r2SCAN+rVV10 run on TcOF2 (I4/mcm) finished: ρ = 4.56 g cm⁻³, ΔE vs. competing phases = 112 meV/atom, cohesive energy of the solid = 4.84 eV atom⁻¹
r²SCAN run on Cr2O5 (C2/c, monoclinic) finished: net spin moment = 0.00 μB per atom
r²SCAN run on La3InB (221) surface (Pm-3m, cubic) finished: surface energy per unit area = 0.80 J m-2
r²SCAN run on SrNi2As2 (I4/mmm) finished: formation energy = -0.73 eV atom⁻¹
r²SCAN run on K2ICl (P4/mmm) finished: net spin moment = 0.00 μB per atom
HSE06 run on Ir3TeBr7 (R3m, rhombohedral) finished: theoretical min. direct gap = 2.03 eV
r²SCAN run on LaGdF6 (P-6m2, hexagonal) finished: ρ = 6.58 g cm⁻³, ΔE vs. competing phases = 49 meV/atom, cohesive energy of the solid = 6.06 eV atom⁻¹
HSE06 run on Na2FeGeS4 (I-4, tetragonal) finished: theoretical bandgap = 2.80 eV
r²SCAN run on LiTlPdF6 (P-31c) finished: maximum on-site magnetic moment = 1.44 μB, magnetic polarization J = 0.00 T, energy change from FM to the most stable non-FM ordering = -7 meV per magnetic atom
PBE run on Sc2Pd (I4/mcm) finished: formation energy = -0.56 eV atom⁻¹
PBEsol, on the structure from r2SCAN+U run on ThV2O7 (P63/mmc, hexagonal) finished: clamped-ion dielectric permittivity within GGA-PBEsol = 3.33
r2SCAN+U run on Fe2TiVO6 (P1, triclinic) finished: maximum on-site magnetic moment = 3.40 μB, magnetic polarization J = 0.00 T, energy change from FM to the most stable non-FM ordering = -4 meV per magnetic atom
HSE06 run on CsSbTeSe (Pm, monoclinic) finished: theoretical bandgap = 0.84 eV
PBE run on K2HgSnSe4 (I-42m, tetragonal) finished: mean atomic volume = 30.4 Å³ per atom; vs experiment: volume 28.27 Å³/atom (diffraction)
r2SCAN+U run on Co2Sc3F15 (Pmm2, orthorhombic) finished: formation energy = -3.39 eV atom⁻¹
r²SCAN run on Co3MnN4 (I-42m) finished: maximum on-site magnetic moment = 1.58 μB, magnetic polarization J = 0.05 T, magnitude of the spin polarization at the Fermi level = 7 %
r2SCAN+U run on CoPt3O6 (Cmmm, orthorhombic) finished: theoretical min. direct gap = 0.52 eV
r2SCAN+rVV10 run on Hf8B2As2Te5 (R-3m, rhombohedral) finished: mean atomic volume = 21.4 Å³ per atom
r2SCAN+rVV10 run on Zn(OH)2·2H2O (C2, monoclinic) finished: theoretical bandgap = 4.01 eV
rev-vdW-DF2 run on KTlO (C2/m, monoclinic) finished: ρ = 6.14 g cm⁻³, ΔE vs. competing phases = -79 meV/atom
rev-vdW-DF2 run on HgIBr (Cmc21, orthorhombic) finished: ρ = 6.23 g cm⁻³
r2SCANh run on scheelite-type NaBiMo2O8 (I-4, tetragonal) finished: net spin moment = 0.00 μB per atom
r²SCAN run on Cr3OsO6(OH)2 (C2/m) finished: ρ = 6.37 g cm⁻³, ΔE vs. competing phases = 14 meV/atom, cohesive energy of the solid = 5.09 eV atom⁻¹
r2SCAN+rVV10 run on K2AgVS4 (Fddd, orthorhombic) finished: ρ = 2.94 g cm⁻³, ΔE vs. competing phases = 43 meV/atom, cohesive energy of the solid = 3.84 eV atom⁻¹